Formula; Space group; System; Functional; Remark; Result; lab value
NbF5; P4/n; at 4.5 GPa; HSE06+D3; -; volume change -15.93 %; -
Fe₂NiSn₃; Cmmm, no. 65; -; HSE06; -; formation enthalpy 0.0 eV per atom; -
In₅GaAl₂N₄Sb₄; Pm, no. 6; -; r2SCAN; -; volume 22 A^3/atom; -
BaSrCoVO₆; F4̄3m, no. 216; -; HSE06; doubtful: it includes the strain energy of another functional's geometry; formation enthalpy -2.4 eV per atom; -
Mg2PtSn; Cmc21; -; MACE-MPA-0 (machine-learned potential); -; volume 20 A^3/atom; -
C₁₀H₇F₂N₃O; P1̄, no. 2; pressurized to 1.5 GPa; rVV10; -; volume 9 A^3/atom; C10H7F2N3O (P-1) at ambient pressure: volume 10.66 Å³/atom (294 K, diffraction)
CoPd₂Pt₄; R3m, no. 160; -; PBEsol; -; calculated electronic band gap 0.0 eV; -
Ba₂Au₃Sn₄As; P4̄m2, no. 115; -; PBEsol; -; formation enthalpy -0.6 eV per atom; -
YTiVIr2; I-4m2; -; PET-OMAD-S (machine-learned potential); -; K0 160 GPa; -
Rb₂CaMgSb₂; P4̄m2, no. 115; +1% strain along [001], no Poisson relaxation; evGW0@r2SCAN; -; calculated electronic band gap 2.2 eV; -
MoMnRuZn; F-43m; -; rVV10; -; "density of states within about 0.2 eV of the Fermi energy 0.815 states/eV per atom; Fermi-surface average of vF 2.327 10⁵ m/s; DOS spin polarization near EF -74.88 %; max. atomic spin moment ms 0.968 μB"; -
Zr₄Mo₂C₃; P3m1, no. 156; -; SCAN; -; density of states within about 0.2 eV of the Fermi energy 0.943 states/eV per atom; -
sulvanite-type copper niobium sulfide; -; -; revTPSS; -; formation enthalpy -0.5 eV per atom; -
Ta₈Co; I4/mmm, no. 139; (001) plane strained biaxially by -2%; SevenNet-l3i5 (machine-learned potential); -; "E_strained − E_unstrained 8.220 meV/atom; mean in-plane stress (negative in compression) -3.768 GPa"; -
VSn₂PtS₈; P2/m, no. 10; -; HSE03; doubtful: the run may have ended in a false, metastable or unconverged electronic or spin state; max. atomic spin moment ms 1.602 μB; -
Sc₄Sb₂GeP; P3̄m1, no. 164; -; HISS; -; calculated electronic band gap 0.0 eV; -
SrFeRuO₆; P312, no. 149; -; MGGAC; -; net magnetization 0.7 Bohr magnetons per atom; -
La₄In₃; R3̄, no. 148; -; r2SCAN; -; volume 31 A^3/atom; -
LaCoGe; P4/nmm, no. 129; collinear AFM, moments changing sign from one (001) plane to the next; HISS; -; "density of states within about 0.4 eV of the Fermi energy 0.367 states/eV per atom; max. atomic spin moment ms 1.861 μB"; -
AlSbSiS; P3m1, no. 156; -; LDA; -; volume 24 A^3/atom; -
Li₃MgPt₄Zn₄; Cm, no. 8; -; r2SCAN; -; "ρ_calc 10.80 g/cm3; mean nearest-neighbour distance 2.625 Å; unit-cell parameter a 5.661 Å; cell parameter along the b axis 8.618 Å; lattice parameter c 6.996 Å; interaxial angle β in the conventional cell 101.6 deg"; -
KAuSe; P4/nmm, no. 129; -; PBEsol; without LO-TO splitting; highest-frequency Γ mode without LO–TO splitting 148 cm-1; -
Ta₄Mo₃Ir; Pmmm, no. 47; (001) plane strained biaxially by +0.8%; PET-MAD-S 1.6 (machine-learned potential); -; "E_strained − E_unstrained 2.171 meV/atom; mean in-plane stress (negative in compression) 2.591 GPa"; -
Ca₂Ir₄InGe₃; P4̄m2, no. 115; -3.6% strain along [001], no Poisson relaxation; HISS; -; calculated electronic band gap 0.0 eV; -
C₁₈H₁₂F₄; P1̄, no. 2; -; HSE06+D3(BJ); -; volume 10 A^3/atom; volume 10.41 Å³/atom (183 K, diffraction)
UAuGa; P63/mmc; -; PBEsol+D3(BJ)-ATM; -; "density of states within about 0.2 eV of the Fermi energy 1.307 states/eV per atom; DOS spin polarization near EF 48.10 %; max. atomic spin moment ms 2.070 μB"; -
CaAu₅Si₂; Immm, no. 71; -; OFR2; -; density of states within about 0.2 eV of the Fermi energy 0.310 states/eV per atom; -
silver tetracyanoborate; P4̄3m, no. 215; (001) plane strained biaxially by +1.6%; HSE06; -; "calculated min. direct gap 6.107 eV; median of the energy distribution of optical transitions 10.56 eV; E_strained − E_unstrained 0.380 meV/atom; mean in-plane stress (negative in compression) 0.199 GPa"; -
ScGa₂AlN₄; Pmm2, no. 25; -; r2SCAN; -; median of the energy distribution of optical transitions 7.087 eV; -
MoPtSe₃Te; Cm, no. 8; -; HSE06+D3(BJ); doubtful: it includes the strain energy of another functional's geometry; formation enthalpy -0.2 eV per atom; -
TiCu2Ga; Fm-3m; -; PET-OMat-S (machine-learned potential); -; volume 14 A^3/atom; -
HfFe₂Al; Fm3̄m, no. 225; +2% strain along [110], no Poisson relaxation; HSE06; -; net magnetization 0.2 Bohr magnetons per atom; -